First-principles data

wurtzite GaN in P63mc | PBEsol | heat of formation -0.6 eV per atom [expt.: formation enthalpy = -100 kJ/mol]
orthorhombic CdSnO3 (0 0 1), 11.0 Å thick film | PBE | ionization potential 6.6 eV
NiH in Fm-3m, (001) surface, 5.5 Å film | PBE (remark: doubtful: it includes the strain energy of another functional's geometry) | surface energy 1.4 J m-2
HfTiGe2Si2 in C2 | PET-MAD-S 1.6 (machine-learned potential) (remark: without LO-TO splitting) | maximum zone-center phonon frequency (no LO-TO splitting) 352 cm-1